ordered AlP$_{0.5}$As$_{0.5}$ (space group R3m), external pressure of 2 GPa; GW (G0W0@PBE); computed lowest direct bandgap 2.956 eV
Pb3Zr2TiO9 (space group Pm), +1.6% biaxial strain in the (010) plane; DFT-HSE06; computed lowest direct bandgap 4.186 eV
GeSi$_{2}$ (space group Imma), external pressure of 4.5 GPa; GFN1-xTB (tight binding); computed lowest direct bandgap 0.587 eV
TaVO$_{5}$ (space group Pm), at the lattice parameters of TaNbO$_{5}$; DFT-HSE06; computed lowest direct bandgap 1.867 eV
CuF$_{2}$ (space group Pbca), uniaxial strain ε = +1% along [100]; HSEsol; computed lowest direct bandgap 4.807 eV; maximum local spin moment 0.807 Bohr magnetons; vs expt.: CuF2 (P21/c): ordered moment = 0.75 μB (for Cu, at 1.9 K, by neutron diffraction, on a powder)
Ce$_{2}$SnPbO$_{6}$ (space group R3), +1% (0001) biaxial strain; DFT-PBEsol; computed lowest direct bandgap 1.278 eV
TiWO$_{5}$ (space group Pmn2$_{1}$), +1.6% (001) biaxial strain; DFT-PBE; computed lowest direct bandgap 2.154 eV
TaNb2AsO10 (space group P-4), on the lattice of TaNb2VO10; DFT-PBE; computed lowest direct bandgap 2.926 eV
ScInGa$_{2}$O$_{6}$ (space group R3), +1.5% (0001) biaxial strain; HSEsol; computed lowest direct bandgap 3.990 eV
ordered AlP$_{0.5}$Sb$_{0.5}$ (space group P3m1), at the lattice parameters of Ga$_{2}$PSb; DFT-r2SCAN; computed lowest direct bandgap 0.754 eV
cubic perovskite CsCaCl$_{3}$, +3% (110) biaxial strain; DFT-PBEsol; computed lowest direct bandgap 5.289 eV
HfSi3C4 (space group P3m1); HSE03; computed lowest direct bandgap 1.764 eV
Cu$_{3}$PS$_{3}$ (space group R3c); optB88-vdW; computed lowest direct bandgap 1.672 eV
ordered Hf$_{0.5}$Zr$_{0.5}$O$_{2}$ (space group Cmmm); PBEsol0; computed lowest direct bandgap 6.015 eV
MoW2S6, sheet; HSE06@PBE; computed lowest direct bandgap 2.336 eV
In3Al3PAs5 (space group Cm), -3% uniaxial strain along [001]; DFT (LDA); computed lowest direct bandgap 0.551 eV